Computed values

Q: What does r²SCAN+U give for the (310) facet of columbite-type NiV₂O₆ (Pbcn, No. 60)?
A: The surface formation energy is 0.80 J m-2.

Experimentally, Ga2O3 (R-3c) has a refractive index of 2.01 (film, 269 nm, at 633 nm, spectroscopic ellipsometry).
Q: What does r²SCANh, of the electrons alone, at long wavelengths give for alpha-Ga2O3 (R-3c)?
A: The Δn is 0.029 and the refractive index is 1.957.